{"formula": "zinc blende ZnTe", "case": "+0.8% (001) biaxial strain", "xc": "Stillinger-Weber (force field)", "softest optical mode frequency at q = 0 (negative if unstable) [1/cm]": 277.1}
{"formula": "wurtzite germanium carbide", "case": "pressurized to 4.5 GPa", "xc": "DFT (PBEsol)", "volumetric change [%]": -2.213}
{"formula": "HfZr2NbN4", "sg": "P-6m2", "xc": "DFT-LDA", "mean atomic volume [Å^3/atom]": 11.1}
{"formula": "TiNbMo2", "sg": "Fm-3m", "xc": "DFT (PBE)", "average Fermi velocity [10⁵ m/s]": 5.108}
{"formula": "A15 niobium-three-tin", "xc": "PET-OMAD-S (machine-learned potential)", "mean atomic volume [Å^3/atom]": 18.2, "experimental value": "volume = 18.33 Å³/atom (diffraction)"}
{"formula": "LaPt₂", "sg": "Fd3̄m, #227", "case": "constrained to the Mg₂La lattice", "xc": "r2SCAN meta-GGA", "remark": "doubtful", "DOS within ~0.2 eV of EF [states/eV per atom]": 0.480}
{"formula": "Co₂RuTa", "sg": "P4/mmm, #123", "xc": "r2SCAN meta-GGA", "remark": "doubtful: it includes the strain energy of another functional's geometry", "enthalpy of formation [eV/atom]": -0.10}
{"formula": "C₂HfSi", "sg": "P4̄m2, #115", "xc": "PW91", "elastic modulus C44 [GPa]": 27.18, "isotropic Poisson ratio (VRH)": 0.378, "longitudinal wave velocity of the polycrystalline aggregate [km/s]": 5.594, "transverse elastic wave velocity in the polycrystal [km/s]": 2.481, "Debye temperature derived from elastic moduli [K]": 352.2}
{"formula": "cassiterite (tin(IV) oxide)", "case": "pressurized to 4 GPa", "xc": "DFT (PBE)", "mean atomic volume [Å^3/atom]": 12.3, "experimental value": "SnO2 (P42/mnm) at ambient pressure: volume = 11.92 Å³/atom (diffraction)"}
{"formula": "Cl₄LiNa₃", "sg": "Pm3̄m, #221", "xc": "GW (G0W0 from PBE)", "computed bandgap energy [eV]": 8.14}
{"formula": "yttrium disilicide (YSi₂)", "sg": "R3̄m, #166", "xc": "r2SCAN meta-GGA", "enthalpy of formation [eV/atom]": -0.60}
{"formula": "Co₂RhTa", "sg": "P4/mmm, #123", "xc": "MACE-MPA-0 (machine-learned potential)", "mean atomic volume [Å^3/atom]": 13.1}
{"formula": "BeMoO4", "sg": "F-43m", "xc": "DFT-LDA", "computed bandgap energy [eV]": 4.20}
{"formula": "Al₂CuNi", "sg": "P4/mmm, #123", "case": "constrained to the RuCuAl₂ lattice", "xc": "r2SCAN meta-GGA", "resistivity ρ at 300 K [micro-ohm cm]": 8.3}
{"formula": "Al₂C₂HfZr₃", "sg": "P3m1, #156", "xc": "r2SCAN meta-GGA", "mean atomic volume [Å^3/atom]": 17.2}
{"formula": "wurtzite zinc monoxide", "xc": "PET-OMat-S+D3(BJ) (machine-learned potential)", "mean atomic volume [Å^3/atom]": 12.1, "experimental value": "volume = 11.90 Å³/atom (293 K, diffraction)"}
{"formula": "MgO₂Zn", "sg": "P3m1, #156", "xc": "DFT (PBEsol)", "mean atomic volume [Å^3/atom]": 11.9}
{"formula": "BaGaHSn", "sg": "P3m1, #156", "xc": "HSE06@PBE", "computed bandgap energy [eV]": 0.86}
{"formula": "AlBP₂", "sg": "R3m, #160", "case": "-2% uniaxial strain parallel to [112̄0]", "xc": "DFT (PBEsol)", "average transverse strain [%]": 0.360}
{"formula": "γ-titanium monoaluminide", "sg": "P4/mmm, #123", "case": "+1.5% (001) biaxial strain", "xc": "r2SCAN meta-GGA", "softest optical mode frequency at q = 0 (negative if unstable) [1/cm]": 280.2, "ab-plane electron-phonon resistivity at 300 K [micro-ohm cm]": 15.64, "c-axis resistivity due to electron-phonon scattering at 300 K [micro-ohm cm]": 26.54, "total EPC strength λ": 0.395, "electron mean free path at 300 K [nm]": 5.801, "experimental value": "unstrained TiAl (phase not stated): resistivity = 48.5 μΩ cm (fused sample)"}
{"formula": "full-Heusler GeLiPd₂", "case": "-3% uniaxial strain parallel to [001]", "xc": "PBE+SOC", "DOS within ~0.2 eV of EF [states/eV per atom]": 0.448, "average Fermi velocity [10⁵ m/s]": 6.954}
{"formula": "rock-salt SrO", "sg": "Fm-3m", "case": "-1% biaxial strain in the (001) plane", "xc": "GLLB-SC", "computed minimum direct band gap [eV]": 6.849, "experimental value": "unstrained SrO (NaCl type, Fm-3m): smallest direct gap = 5.79 eV (single crystal, 2 K, direct gap at X point)"}
{"formula": "AlIrRuTi", "sg": "F4̄3m, #216", "xc": "DFT (PBEsol)", "a [Å]": 6.037, "density [g cm⁻³]": 11.12, "average distance from each atom to its closest neighbor [Å]": 2.614}
{"formula": "SeTeZn₂", "sg": "P4̄m2, #115", "case": "-3.6% (001) biaxial strain", "xc": "DFT (PBEsol)", "transverse elastic wave velocity in the polycrystal [km/s]": 2.087, "Debye temperature derived from elastic moduli [K]": 240.7}
{"formula": "N₂SiTi₃", "sg": "Amm2, #38", "xc": "r2SCAN meta-GGA", "remark": "without LO-TO splitting", "highest Γ-point phonon frequency [1/cm]": 675}
{"formula": "C₃Sb₄", "sg": "R3̄m, #166", "xc": "PET-OMAD-S (machine-learned potential)", "mean atomic volume [Å^3/atom]": 18.5}
{"formula": "LaZn", "sg": "Pm3̄m, #221", "case": "constrained to the MgLa lattice", "xc": "DFT (PBEsol)", "average distance from each atom to its closest neighbor [Å]": 3.385, "mean bond length between the Zn site and its 8 nearest neighbours [Å]": 3.385}
{"formula": "VNbC", "sg": "I-4m2", "xc": "DFT-LDA", "DOS within ~0.2 eV of EF [states/eV per atom]": 0.872}
{"formula": "rock salt rubidium iodide", "xc": "DFT-LDA", "mean atomic volume [Å^3/atom]": 44.8, "experimental value": "volume = 49.47 Å³/atom (diffraction)"}
{"formula": "C₂MoSi", "sg": "P4̄m2, #115", "xc": "DFT (PBEsol)", "remark": "without LO-TO splitting", "highest Γ-point phonon frequency [1/cm]": 775}
{"formula": "hcp elemental magnesium", "sg": "P6₃/mmc, #194", "xc": "r2SCAN+D3(BJ)", "remark": "doubtful", "average Fermi velocity [10⁵ m/s]": 9.171}
{"formula": "B2 caesium iodide", "xc": "DFT-LDA", "modulus of rigidity (Hill average) [GPa]": 10.10, "isotropic Young's modulus in the Voigt–Reuss–Hill (VRH) scheme [GPa]": 25.29, "elastic modulus C11 [GPa]": 29.73, "elastic modulus C12 [GPa]": 10.62, "elastic modulus C44 [GPa]": 10.48, "isotropic Poisson ratio (VRH)": 0.252, "experimental value": "shear modulus = 7.4 GPa (298 K, Hill average of single-crystal elastic constants, ultrasonic), Young's modulus = 18 GPa (cubic, 293 K, polycrystal average from single-crystal data), C11 = 24.5 GPa (single crystal, 293 K, ultrasonic), C12 = 6.7 GPa (300 K), C44 = 6.3 GPa (293 K), Poisson's ratio = 0.268 (CsCl structure, polycrystal, 298 K, Voigt-Reuss-Hill average of single-crystal constants, from single-crystal elastic constants)"}